Simulation summary

Y5MgRh6 (Immm); DFT (r2SCAN); bulk modulus K 116 GPa
TlBiMg2O6 (R3); DFT (r2SCAN); energy spacing of the two uppermost valence bands 0.00 eV
Rb3Co2Cl8 (R-3m); hybrid DFT (HSE06); theoretical band-gap energy 0.10 eV
RbTl2PaCl8 (P2/m); r2SCAN+rVV10; EFG tensor eigenvalue Vzz for Rb -4.39 ×10²¹ V/m²; EFG asymmetry (Rb) 0.12; magnitude of e²qQ/h at the Rb site 14.2 MHz; highest pure quadrupole resonance frequency of rubidium 7.10 MHz; EFG tensor eigenvalue Vzz for Tl 21.3 ×10²¹ V/m²; EFG asymmetry (Tl) 0.63
Ag2BeGeO4 (I-4); DFT (r2SCAN); distance between the nearest beryllium and oxygen atoms 1.64 angstrom; distance between the nearest germanium and oxygen atoms 1.76 angstrom; distance between the nearest silver and oxygen atoms 2.39 angstrom
Bi2Hg3S2Cl8 (C2/m); r2SCAN with spin–orbit coupling; r2SCAN+SOC band gap 2.80 eV [experiment: band gap 3.26 eV (optical measurement)]
C24H16O4 (C2); r2SCAN+rVV10; distance between the nearest carbon and hydrogen atoms 1.08 angstrom; distance between the nearest carbon and oxygen atoms 1.22 angstrom; nearest-neighbour spacing d(C–C) 1.36 angstrom
orthorhombic lead magnesium tungstate; hybrid DFT (HSE06); theoretical lowest direct bandgap 3.46 eV; theoretical Eg (with SOC) 3.40 eV; theoretical direct band gap with SOC 3.40 eV